Compound & Space group & System & Theory & Remark & Computed E$_g$^dir [eV] & experiment \\
\hline
ordered CuInS$_{1.5}$Se$_{0.5}$ & C2 & - & r2SCAN meta-GGA & - & 0.289 & CuInS1.5Se0.5 (alloy, I-42d): band gap 1.3 eV (film, spray pyrolysis) \\
Mo$_2$WS$_6$ & P3m1 & +1% strain applied along the [11-20] axis & PBE0@PBE & - & 2.755 & - \\
AgLi$_7$O$_4$ & P-43m & - & HSE06@PBE & - & 4.027 & - \\
Cs2CdPbBr6 & P4/mmm & +3% biaxial strain in the (100) plane & GLLB-SC & - & 2.918 & - \\
Sc$_2$LaS$_4$Br & P4/mmm & shear strain of +4.5% between the [001] and [100] directions & HSE06 hybrid DFT & - & 1.522 & - \\
LiYOTe & P3m1 & - & PBE0@PBE & - & 2.025 & - \\
rutile HfO$_2$ & - & - & PBE0@PBE & - & 6.603 & HfO2 (monoclinic, P21/c): smallest direct gap 5.61 eV (powder, 300 K, diffuse reflectance) \\
CuAgS & Cmcm & biaxially strained by -1.2% in the (010) plane & DFT-LDA & doubtful: it relaxed to a cell whose proportions differ from the given one's by over 8% & 0.785 & unstrained CuAgS (room-temperature orthorhombic (beta), Cmc21): band gap 1.25 eV (powder, 300 K, diffuse reflectance) \\
ordered Cd$_{0.2}$Zn$_{0.8}$Se & I-4m2 & (100) biaxial strain, ε$_∥$ = -3%, ε$_⊥$ = 0 & r2SCAN meta-GGA & - & 1.793 & Cd0.2Zn0.8Se (alloy, zincblende, F-43m): band gap 2.37 eV (film, 300 K, spectroscopic ellipsometry) \\
wurtzite AlSb & - & -2.25% strain along the [0001] axis, no transverse cell relaxation & GW (G₀W₀@PBE) & - & 1.410 & unstrained AlSb (phase not stated): smallest direct gap 2.3 eV (298 K, at zone centre) \\
WTiO$_5$ & I4mm & under an applied pressure of 10 GPa & HSE06 hybrid DFT & - & 2.098 & - \\
NbLaSn$_2$O$_6$ & C2/m & - & SCAN & - & 2.313 & - \\